Computed values

Calculations on cubic LiHfRhGe [F-43m] with PBEsol (remark: without LO-TO splitting) yield an ω_max(Γ) of 411 1/cm. Calculations on MgLu2IrO6 [R-3] (on the lattice of MgLu2CoO6) with SevenNet-l3i5 (machine-learned potential) (remark: without LO-TO splitting) yield an ω_max(Γ) of 769 1/cm. Calculations on MgLu2GeO6 [R-3] with PBEsol yield a static ε_r of 19.1. With r²SCAN+SOC, we obtain for hexagonal Ti6SnSb2 [P-62m] (remark: doubtful: the average over energy may be far from the value at the Fermi level itself, and can even change the other way) an electronic DOS in a window of about ±0.2 eV centered on the Fermi energy of 0.596 states/eV per atom. Calculations on tetragonal Al4Nb7Mo [I4/mmm] with BEEF-vdW yield an electronic DOS in a window of about ±0.4 eV centered on the Fermi energy of 0.807 states/eV per atom. Calculations on trigonal RbRhTe2 [P-3m1] with PET-MAD-S 1.6 (machine-learned potential) yield a shear modulus (VRH average) of 27.00 GPa, a VRH Young's modulus of 67.62 GPa, an elastic stiffness coefficient c11 of 86.74 GPa, an elastic stiffness coefficient c12 of 29.48 GPa, an elastic stiffness coefficient c13 of 28.17 GPa and an elastic stiffness coefficient c33 of 67.35 GPa. Calculations on orthorhombic PtSiS [Pca21] (at 10 GPa) with r²SCAN yield a maximum distance from S to its first-shell neighbors of 2.443 angstrom and a (V − V_0)/V_0 of -5.402 %. With r²SCAN, we obtain for tetragonal Pd3Au [I4/mmm] (biaxially strained by -2.25% in the (100) plane) a lattice parameter c of 7.742 angstrom, a D_calc of 13.91 g/cm^3, an average distance from each atom to its closest neighbor of 2.733 angstrom, a shortest bond length from Au to its first coordination sphere of 2.748 angstrom, a maximum distance from Au to its first-shell neighbors of 2.824 angstrom and an ε_zz (z normal to the (100) plane) of 3.715 %. Calculations on triclinic Rb3LuBr5Cl [P1] with r²SCAN yield a highest zone-center phonon frequency of the computed cell of 244.3 1/cm and an excess enthalpy over a mechanical mixture of R-3 Rb3LuCl6 and R-3 Rb3LuBr6 of -2.893 meV per atom. Calculations on hexagonal K2Cu2SeTe [P-6m2] with PBEsol yield a compression modulus of 36 GPa. With r²SCAN, we obtain for MgTa2O6 [P42/mnm] (+3% biaxial strain in the (001) plane, other dimensions held) a strain energy of 25.47 meV per atom and an average in-plane normal stress (+ tensile, − compressive) of 11.10 GPa. With HSE06, we obtain for triclinic SnHfSiGeO7 [P1] (-3.6% [001] uniaxial strain, lateral dimensions fixed) a calculated minimum vertical band gap of 4.188 eV. With r²SCAN, we obtain for cubic Sn3InO [Pm-3m] (biaxially strained by +1% in the (001) plane) an electronic DOS in a window of about ±0.2 eV centered on the Fermi energy of 0.386 states/eV per atom, a strain energy of 1.451 meV per atom and an average in-plane normal stress (+ tensile, − compressive) of 1.039 GPa. With HSE06, we obtain for trigonal MgO (magnesium monoxide) [P3m1] a calculated band gap E_g of 5.22 eV. As measured, MgO (rock-salt, Fm-3m) has a band gap of 8.0 eV (approximate value). Calculations on B2 PdAl [Pm-3m] (biaxially strained by -1.2% in the (001) plane) with PET-MAD-S 1.6 (machine-learned potential) yield a strain energy of 1.557 meV per atom and an average in-plane normal stress (+ tensile, − compressive) of -1.423 GPa. Calculations on A15 V3Au [Pm-3n] (+1.2% biaxial strain in the (001) plane) with r²SCAN yield a D_calc of 10.08 g/cm^3, an average distance from each atom to its closest neighbor of 2.486 angstrom, a shortest bond length from V to its first coordination sphere of 2.403 angstrom, a maximum distance from V to its first-shell neighbors of 2.996 angstrom and an ε_zz (z normal to the (001) plane) of -0.719 %. Calculations on monoclinic In2Al3As4Sb [Cm] with PBEsol yield an average volume per atom of 26.0 Å³/atom. Calculations on orthorhombic RbBa2TaO5 [Immm] (biaxially strained by +1.6% in the (010) plane) with PBEsol yield an average volume per atom of 17.8 Å³/atom. Calculations on Bi2Te3-type indium sesquitelluride [R-3m] (uniaxial [0001] strain of -2.4%) with r²SCAN+D3(BJ) yield an electronic DOS in a window of about ±0.2 eV centered on the Fermi energy of 0.219 states/eV per atom, a strain energy of 1.593 meV per atom and a σ_uniaxial (tensile > 0) of -0.749 GPa. With r²SCAN, we obtain for orthorhombic BaAgSO [Pmmm] (remark: doubtful: the cell and its end members may not have kept one structure) an excess enthalpy over a mechanical mixture of P4/mmm BaAgO2 and P4/mmm BaAgS2 of 194.5 meV per atom. Calculations on Ta2O5 [Cmmm] (at 6 GPa) with PBEsol yield a compression modulus of 256 GPa. Calculations on tetragonal Ti2ZnSb3 [P-4m2] with PET-OMAD-S (machine-learned potential) yield an elastic stiffness coefficient c44 of 58.72 GPa, an isotropic Poisson ratio (VRH) of 0.254, a longitudinal sound speed in the polycrystalline material of 4.830 km/s, a polycrystalline transverse sound velocity of 2.774 km/s and a Debye temperature from elastic wave velocities of 340.6 K. With PBEsol, we obtain for L21 CrFe2Ga an average volume per atom of 11.0 Å³/atom. Experiment gives it a volume of 12.35 Å³/atom (diffraction). Calculations on monoclinic Mg2Si2P3Sb [C2] with mTASK yield an effective mass of electrons of 0.33 mₑ. With SevenNet-l3i5 (machine-learned potential), we obtain for Ti5MoAl2C4 [P3m1] an E_form of -0.74 eV per atom. With SevenNet-0 (machine-learned potential), we obtain for tetragonal Nb2Pt [I4/mcm] an elastic stiffness coefficient c44 of 35.18 GPa, an isotropic Poisson ratio (VRH) of 0.432, a longitudinal sound speed in the polycrystalline material of 4.596 km/s, a polycrystalline transverse sound velocity of 1.589 km/s and a Debye temperature from elastic wave velocities of 206.6 K. With HSE06, we obtain for Sc6AlGaSi4 [C2/m] an electronic DOS in a window of about ±0.4 eV centered on the Fermi energy of 0.404 states/eV per atom, a highest zone-center phonon frequency of the computed cell of 393.7 1/cm and an excess enthalpy over a mechanical mixture of Immm Sc3AlSi2 and Immm Sc3GaSi2 of -0.037 meV per atom. Calculations on tetragonal NbZn2Al3 [P4/mmm] with PBEsol yield a lowest optical-branch frequency at the BZ center (negative for an imaginary mode) of 26.29 1/cm. With PBEsol, we obtain for orthorhombic TiWP [Pmmn] an average volume per atom of 14.6 Å³/atom. Calculations on orthorhombic Al3B2As5 [Imm2] (biaxially strained by -1.5% in the (100) plane) with PET-MAD-S 1.6+D3(BJ) (machine-learned potential) yield a strain energy of 5.950 meV per atom and an average in-plane normal stress (+ tensile, − compressive) of -3.456 GPa. With r²SCAN, we obtain for Li3AsSe3S [Cm] a lowest optical-branch frequency at the BZ center (negative for an imaginary mode) of 62.07 1/cm. Calculations on monoclinic BiSb3S6 [Cm] (at 0.5 GPa) with LDA yield an average volume per atom of 23.7 Å³/atom.